Simulation summary

At the PET-OMATPES (a learned potential that was trained on r2SCAN), at its own relaxed structure and not DFT's level, Br<sub>2</sub>Mg (space group P-3m1) shows a V/N of 27.8 Å^3/atom. When Ni2NbSn (Fm-3m) is measured, the Debye temperature is 208 K (calorimetric, low-temperature specific heat). According to rVV10, Ni2NbSn (space group Fm-3m) has a P-wave velocity of 4.91 km/s, a transverse sound velocity of 2.02 km/s and a Debye temperature T<sub>D</sub> of 263 K.